cristobalite-type germanium dioxide (P41212); DFT-PBE; unit-cell edge length a 5.078 angstrom; c-axis lattice parameter 7.313 angstrom; mass per unit volume 3.684 g cm⁻³; avg. NN distance rNN 1.779 angstrom; closest atom–atom distance 1.779 angstrom [lab value: a = 4.99, c = 7.06 Å (α-cristobalite type); GeO2 (amorphous): density = 3.655 g/cm³ (initial bulk density of shock-wave sample)]
LiMg3Ag4 (Im-3m); DFT-PBE; unit-cell edge length a 6.606 angstrom
NbCrS4 (P-6m2); rVV10 (remark: doubtful); unit-cell edge length a 3.241 angstrom; c-axis lattice parameter 12.14 angstrom
Al2AsSb (R3m); DFT-PBEsol; unit-cell edge length a 4.188 angstrom; c-axis lattice parameter 20.58 angstrom
H-lanthanum borate (P21/m); DFT-PBE; unit-cell edge length a 4.189 angstrom; unit-cell parameter b 5.129 angstrom; c-axis lattice parameter 6.429 angstrom; mass per unit volume 5.009 g cm⁻³; avg. NN distance rNN 1.587 angstrom; cell angle beta (conventional cell) 108.4 deg [lab value: a = 6.348, b = 5.084, c = 4.186 Å (diffraction, on the paper's own axes), density = 5.12 g/cm³ (high-temperature monoclinic, X-ray density)]
ZnSnS2 (R3m); rev-vdW-DF2; unit-cell edge length a 3.836 angstrom; c-axis lattice parameter 23.27 angstrom; mass per unit volume 4.170 g cm⁻³; avg. NN distance rNN 2.441 angstrom; mean interlayer d-spacing 7.756 angstrom
Zr6Co4GeSi5 (Cm), V substituting for Zr (site 5 of 6), 8.33% V; DFT-PBEsol; unit-cell edge length a 9.922 angstrom; unit-cell parameter b 3.822 angstrom; c-axis lattice parameter 12.72 angstrom; ⟨d⟩ from the doped site to its 15 NNs 3.001 angstrom; relative change in mean atomic volume -1.541 %
TiCs4GeCl12 (R-3m); DFT-PBE; unit-cell edge length a 7.496 angstrom; c-axis lattice parameter 36.70 angstrom